Calculated properties

With r2SCAN, we obtain for silver bismuth oxide (AgBiO2) (P21/m, monoclinic) a volume of 17.9 Å³/atom.

Calculations on cubic BaF2 (Fm-3m, cubic) with optB86b-vdW yield a volume of 19.7 Å³/atom. Experiment gives BaF2 (Fm-3m) a volume of 19.86 Å³/atom (diffraction).

Calculations on silver tungsten sulfide (Ag2WS4) (I-42m, tetragonal) with r2SCAN yield a volume of 25.5 Å³/atom.

Calculations on LaCdTl (P63mc) with r2SCAN yield a volume of 28.4 Å³/atom.

With r2SCAN, we obtain for calcium chromium selenide (CaCr2Se4) (P2/m, monoclinic) a volume of 22.9 Å³/atom.

With r²SCAN+D4, we obtain for C1 Cd1 N2 (R-3m, rhombohedral) a volume of 13.0 Å³/atom. Measurements on C1 Cd1 N2 (R-3m) find a volume of 13.10 Å³/atom (diffraction).

Calculations on TaNbS2Cl2 (P3m1) with vdW-DF-cx yield a volume of 19.1 Å³/atom.

Calculations on Cl2 O3 Po1 Zn2 (Pnma, orthorhombic) with r²SCAN+rVV10 yield a volume of 17.5 Å³/atom.

With r2SCAN, we obtain for barium magnesium germanide (BaMgGe) (P4/nmm, tetragonal) a volume of 28.8 Å³/atom. Measurements on BaMgGe (P4/nmm) find a volume of 28.42 Å³/atom (diffraction).

With r²SCAN+rVV10, we obtain for ordered Na0.25Li0.75I (Pmn21, orthorhombic) a volume of 34.4 Å³/atom.

With r²SCAN+rVV10, we obtain for delafossite AgTaN2 a volume of 13.3 Å³/atom.

With r²SCAN+rVV10, we obtain for RbSi4(SeH)3Se7 (P1) a volume of 27.5 Å³/atom.

With r2SCAN, we obtain for lithium thorium antimonide (LiThSb) (P4/nmm, tetragonal) a volume of 25.3 Å³/atom.

With r²SCAN+rVV10, we obtain for RbTlBaCr2O8 (R3m) a volume of 16.0 Å³/atom.

With LDA, we obtain for lithium yttrium fluoride (Li2YF5) (Pmmn, orthorhombic) a volume of 11.2 Å³/atom.

With HSE06+D3, we obtain for HgHCO3 (P21/c, monoclinic) a volume of 13.1 Å³/atom.

Calculations on the Sr-Pd-Cd compound SrPd2Cd2 (I4/mmm, tetragonal) with r2SCAN yield a volume of 22.8 Å³/atom.

With r2SCAN, we obtain for the Mg-Ga compound MgGa8 (I4/mmm, tetragonal) a volume of 17.9 Å³/atom.

With r2SCAN, we obtain for Ga6S7 (P3m1) a volume of 22.0 Å³/atom.

Calculations on B1 Mg1 N2 Na1 (I-4m2, tetragonal) with r2SCAN yield a volume of 12.4 Å³/atom.

Calculations on Hf1 N1 O2 Y1 (R3m, rhombohedral) with r²SCAN+rVV10 yield a volume of 13.8 Å³/atom.

Calculations on LaCu4PO (P-3) with r²SCAN+rVV10 yield a volume of 14.6 Å³/atom.

With r2SCAN, we obtain for the Lu-Sc-In compound Lu2ScIn (P4/mmm, tetragonal) a volume of 25.3 Å³/atom.

Calculations on elpasolite Rb2NaScF6 with r²SCAN+rVV10 yield a volume of 15.4 Å³/atom.